{"compound": "ordered Ga0.5Al0.5Sb", "space_group": "Cm", "system": "(001)-plane biaxial strain: +0.8%", "method": "LDA", "energy relative to the unstrained cell [meV/atom]": 1.080, "mean in-plane stress, positive in tension [GPa]": 0.788}
{"compound": "Pb2ZrGeN4", "space_group": "Cm", "system": "at 15 GPa", "method": "PBEsol", "mean electron mass [m_e]": 0.50}
{"compound": "FeB-type YNi", "space_group": "Pnma", "method": "r2SCAN+rVV10", "density of states within about 0.2 eV of the Fermi level [states/eV per atom]": 0.694}
{"compound": "stannite-type Cu2CoSiS4", "system": "(001)-plane biaxial strain: +0.8%", "method": "SevenNet-0 (machine-learned potential)", "volume [Å³/atom]": 17.8, "lab value": "unstrained Cu2CoSiS4 (I-42m): volume = 17.87 Å³/atom (diffraction)"}
{"compound": "SnGeO3", "space_group": "Cm", "method": "PBE", "energy of formation [eV/atom]": -1.35}
{"compound": "HfZr2GeO8", "space_group": "Pmm2", "method": "PBEsol", "calculated band gap [eV]": 1.12}
{"compound": "TaP", "space_group": "P-6m2", "method": "PET-OMat-S (machine-learned potential)", "volume [Å³/atom]": 15.9}
{"compound": "AgPt3Au2", "space_group": "C2", "method": "SevenNet-0 (machine-learned potential)", "volume [Å³/atom]": 16.8}
{"compound": "ordered W0.25Mo0.75S2", "space_group": "Imm2", "method": "PET-OMat-S+D3(BJ) (machine-learned potential)", "energy of formation [eV/atom]": -1.00}
{"compound": "Sn3Ge5Se7Te", "space_group": "Pm", "system": "shear strain of +3.6% between the [100] and [010] directions", "method": "LDA", "remark": "doubtful: the k-points may have missed a band edge, or a crossing of bands", "mean electron mass [m_e]": 0.19}
{"compound": "TaSbO5", "space_group": "Pm", "system": "+1.6% (100) biaxial strain, out-of-plane dimension fixed", "method": "LDA", "mean distance to the nearest neighbour [Å]": 1.935, "shortest distance from Sb to its first shell of neighbours [Å]": 1.938, "longest distance from Sb to its first shell of neighbours [Å]": 2.126}
{"compound": "ordered TiSi0.5Ge0.5", "space_group": "Pmmm", "system": "+3% (001) biaxial strain, out-of-plane dimension fixed", "method": "PBE", "remark": "doubtful", "energy relative to the unstrained cell [meV/atom]": 25.99}